Compound  Space group  Functional  Volume [Å³ per atom]  experiment
holmium palladium sulfide HoPd3S4  Pm-3n, cubic  r²SCAN  18  -
Nb8CuSi2S16F6  R3m, rhombohedral  vdW-DF3-opt2  19  -
copper molybdenum oxide Cu2MoO4  I41/a, tetragonal  r2SCAN+U  19  -
Al2GeO4  Ama2, orthorhombic  r²SCAN  14  -
intermetallic Ba3Ag4  C2/m, monoclinic  r2SCAN+rVV10  33  -
SnGdI8O23F  P1, triclinic  r2SCAN+rVV10  16  -
Hf8MgN8Cl8  R-3, rhombohedral  r²SCAN  19  -
intermetallic NaLi8Co12Al15  Cmmm, orthorhombic  r²SCAN  14  -
copper indium zirconium selenide CuInZrSe3  Cmcm, orthorhombic  r2SCAN+rVV10  23  -
Zr20Sb12N3Br  P-31m, trigonal  r²SCAN  21  -
indium gallium nitride In3GaN4  P63mc, hexagonal  r2SCAN+rVV10  14  -
(VO)2(PO4)2·H2O  P-1  r2SCAN+U+rVV10  12  -
intermetallic PdSn2  Pa-3, cubic  r²SCAN  23  PdSn2 (I41/acd): volume = 21.37 Å³/atom (diffraction)
PbSb2O6-type SrSb2O6  P-31m, trigonal  r²SCAN  15  volume = 14.35 Å³/atom (294 K, diffraction)
Ti4W6O25  Cmcm  r²SCAN  17  -
AcTh3Ru4  P21/m  r²SCAN  23  -
zirconium aluminum carbide ZrAl8C7  R-3m, rhombohedral  r²SCAN  12  -
magnesium zirconium oxide Mg2ZrO4  C2/m, monoclinic  r²SCAN  13  -
cesium scandium zirconium nitride CsSc3Zr2N6  P63/mmc, hexagonal  r²SCAN  13  -
CuAs  P63/mmc  r²SCAN  19  -
Ga4SbAsP2  Pc, monoclinic  r2SCAN+rVV10  23  -
intermetallic Rh3Pb3Bi4  I4/mcm, tetragonal  r2SCAN+rVV10  23  -
niobium nitride Nb29N49  Cm, monoclinic  PBEsol  13  -
lutetium ruthenium germanide Lu3Ru4Ge13  Pm-3n, cubic  PBEsol  17  -
Zr30KGe6Si2N10Te4  Amm2, orthorhombic  r²SCAN  19  -
C15 Fe2Sc  -  r²SCAN  14  volume = 14.53 Å³/atom (diffraction)
magnesium antimonide MgSb8  R-3, rhombohedral  r2SCAN+rVV10  29  -
strontium lutetium selenide SrLu2Se4  Pnma, orthorhombic  r2SCAN+rVV10  26  -
PtRb2GeTe4  I4/mcm, tetragonal  r2SCANh  35  -
Ni2ZnGe3  Pn-3m  r²SCAN  15  -
cesium rubidium telluride CsRbTe2  Pmc21, orthorhombic  r2SCAN+rVV10  41  -
Al8V7O27BF  P1, triclinic  HSE06  11  -